- YVO4 (I41/amd), Pt substituting for Y, 1 in 6: DFT-HSE06 theoretical maximum gap around the Fermi energy 2.154 eV, theoretical gap between the highest occupied and lowest unoccupied levels 2.154 eV, net spin magnetization integrated over the cell 1 μ_B, largest atomic spin magnetic moment 0.514 μ_B [experiment: undoped YVO4 (I41/amd): optical gap = 4.0 eV (absorption edge, approximate)]
- In3Zn2Ga10P15 (P1), far pair: OFR2 theoretical maximum gap around the Fermi energy 1.627 eV, theoretical gap between the highest occupied and lowest unoccupied levels 0.000 eV
- Bi2S3 (P-1): TASK theoretical maximum gap around the Fermi energy 1.504 eV, theoretical gap between the highest occupied and lowest unoccupied levels 1.504 eV [experiment: Bi2S3 (Pnma): band gap = 1.33 eV]
- kyanite (Al2SiO5), In_{Si} (site 1 of 2), site fraction 1/4: rSCAN theoretical maximum gap around the Fermi energy 4.137 eV, theoretical gap between the highest occupied and lowest unoccupied levels 0.814 eV [experiment: undoped Al2SiO5 (kyanite, P-1): band gap = 9.4 eV (300 K, normal-incidence specular reflectance)]
- TiHf2GeO8 (Pmmm), Nb_{Ti}, site fraction 1/4: DFT-HSE06 theoretical maximum gap around the Fermi energy 2.927 eV, net spin magnetization integrated over the cell 1 μ_B, largest atomic spin magnetic moment 0.611 μ_B
- Be2Ge2PAs3 (C2), In_{Ge}, 8.33% In-doped: DFT-HSE06 theoretical maximum gap around the Fermi energy 1.261 eV, theoretical gap between the highest occupied and lowest unoccupied levels 0.000 eV
- monoclinic ZnAs2: PBE0 theoretical maximum gap around the Fermi energy 1.621 eV, theoretical gap between the highest occupied and lowest unoccupied levels 1.621 eV [experiment: band gap = 0.9 eV (298 K)]
- Sc4C3 (I-43d), F_{C}, site fraction 1/12: DFT-HSE06 (remark: doubtful: a missing or small moment may come from starting with too little spin, or none) theoretical maximum gap around the Fermi energy 0.981 eV, net spin magnetization integrated over the cell 0.250 μ_B, largest atomic spin magnetic moment 0.020 μ_B
- Ga8P6AsSb (Amm2): DFT-HSE06 theoretical maximum gap around the Fermi energy 1.540 eV, theoretical gap between the highest occupied and lowest unoccupied levels 1.540 eV
- VCsP2S7 (C2), Va_{S}⁰ (site 2 of 4), cell size N_atoms = 33: DFT-HSE06 theoretical maximum gap around the Fermi energy 2.219 eV, theoretical gap between the highest occupied and lowest unoccupied levels 2.219 eV, net spin magnetization integrated over the cell 6 μ_B, largest atomic spin magnetic moment 1.841 μ_B
- Zn3Cd2MgS6 (P3m1): RS-DDH theoretical maximum gap around the Fermi energy 2.889 eV, theoretical gap between the highest occupied and lowest unoccupied levels 2.889 eV
- ordered Mg0.75Hg0.25Se (Pmn2_1), Cd_{Hg}, site fraction 1/4: HLE16 theoretical maximum gap around the Fermi energy 2.639 eV, theoretical gap between the highest occupied and lowest unoccupied levels 2.639 eV
- Ba4NaB3N6 (Im-3m): DSH theoretical maximum gap around the Fermi energy 4.123 eV, theoretical gap between the highest occupied and lowest unoccupied levels 4.123 eV
- TiSi3O8 (P3), V_{O}⁰ (site 4 of 4), cell size N_atoms = 36: DFT-PBEsol theoretical maximum gap around the Fermi energy 3.924 eV, theoretical gap between the highest occupied and lowest unoccupied levels 3.924 eV
- α-CuI2O6, Au_{Cu}, site fraction 1/4: DFT-HSE06 (remark: doubtful) theoretical maximum gap around the Fermi energy 2.085 eV
- Mg2AgF5 (Cmcm): DFT-HSE06 theoretical maximum gap around the Fermi energy 4.328 eV, theoretical gap between the highest occupied and lowest unoccupied levels 4.328 eV
- TaFr2SCl5 (I4mm), Se_{Cl} (site 1 of 2), site fraction 1/20: B3LYP (remark: doubtful) theoretical maximum gap around the Fermi energy 1.699 eV
- SrO2 (Cmcm): HISS theoretical maximum gap around the Fermi energy 5.364 eV, theoretical gap between the highest occupied and lowest unoccupied levels 5.364 eV
- CdB2GeO6 (R-3), Zn_{Cd}, site fraction 1/4: GW (G₀W₀@r2SCAN) theoretical maximum gap around the Fermi energy 6.223 eV, theoretical gap between the highest occupied and lowest unoccupied levels 6.223 eV
- ordered Mg0.25Zn0.75Te (Amm2): DFT-HSE06 theoretical maximum gap around the Fermi energy 2.175 eV, theoretical gap between the highest occupied and lowest unoccupied levels 2.175 eV [experiment: Mg0.25Zn0.75Te (alloy, F-43m): band gap = 2.4 eV (UV-vis-NIR transmittance)]
- ZrBa6S8 (Fm-3m), V_{S}⁰ (5-fold site), cell size N_atoms = 30: MS1 theoretical maximum gap around the Fermi energy 1.877 eV, theoretical gap between the highest occupied and lowest unoccupied levels 0.000 eV
- ordered Ga0.875Al0.125N (P3m1), C_{N} (site 6 of 8), 12.5% C-doped: r2SCAN+rVV10 (remark: doubtful: the k-mesh, or the interpolation on it, may be too coarse) theoretical maximum gap around the Fermi energy 0.866 eV
- Ag2GeS3 (Cm), Re substituting for Ge, 1 in 6: DD-r2SCANH theoretical maximum gap around the Fermi energy 1.257 eV, theoretical gap between the highest occupied and lowest unoccupied levels 1.257 eV, net spin magnetization integrated over the cell 1 μ_B, largest atomic spin magnetic moment 0.571 μ_B [experiment: Ag2GeS3 (Cmc21): optical gap = 2.04 eV (extrapolated as for an indirect gap, at an unstated temperature, by diffuse reflectance, on a polycrystalline sample)]
- Bi4Sb2S2Te7 (P1), Cd_{Bi} (site 3 of 4), site fraction 1/8: DFT (LDA) theoretical maximum gap around the Fermi energy 0.426 eV, theoretical gap between the highest occupied and lowest unoccupied levels 0.000 eV